How well do first-principles methods describe KBC4N4 (I41/a)?

Lattice constant a: calculated: r²SCAN 6.993 Å | measured: 6.976 Å (single crystal, single-crystal X-ray diffraction)
Lattice constant c: calculated: r²SCAN 14.19 Å | measured: 14.21 Å (tetragonal)
Density: calculated: r²SCAN 1.48 g/cm³; r2SCAN+rVV10 1.55 g/cm³ | measured: 1.479 g/cm³ (tetragonal, calculated from X-ray cell)